GGA-PBEsol gives Zr3NbN4 in Pm-3m a polycrystalline Poisson's ratio ν (Hill average) of 0.263, a polycrystalline longitudinal sound velocity of 8.053 km/s, a transverse acoustic velocity vT in polycrystalline form of 4.566 km/s and a θD^el of 670.3 K.
GGA-PBEsol predicts that KAgSe in P4/nmm (+5.4% shear strain between [001] and [110]) has a lowest Γ-point phonon frequency excluding acoustic modes (imaginary reported as negative) of 43.09 cm⁻¹.
r²SCAN gives MgCd2S3 in P-3m1 a static relative permittivity of 23.2.
GGA-PBEsol predicts that SrCa3Ag in Pm-3m (remark: without LO-TO splitting) has a top zone-centre optical mode of 207 cm⁻¹.
GGA-PBEsol gives MgY4Se7 in Cm (remark: without LO-TO splitting) a top zone-centre optical mode of 246 cm⁻¹.
HSE gives AgInI4 in I-4 a formation energy from the elements of -0.66 eV/atom.
When AgAlO2 (Pna21) is measured, the optical gap is 2.8 eV (give or take 0.1, at an unstated temperature, by diffuse reflectance, on a powder). GW (G0W0 from PBE) predicts that AgAlO2 in P63/mmc has a theoretical band gap of 2.80 eV.
Experimentally, SrAl4O7 (C2/c) has an optical gap of 5.11 eV (powder, doped with 15% Dy3+, combustion synthesis, UV absorption). PBEsol+D3(BJ) gives SrAl4O7 in C2/c (+2% biaxial strain in the (001) plane, other dimensions held) a theoretical Eg^dir of 3.488 eV.